B20 BeAu
functional: TPSS
theoretical band gap: 0.00 eV
lab value: band gap = 0 eV (a metal, no gap)

SrAg2As2 (I4/mmm)
functional: DFT (PBEsol)
theoretical band gap: 0.00 eV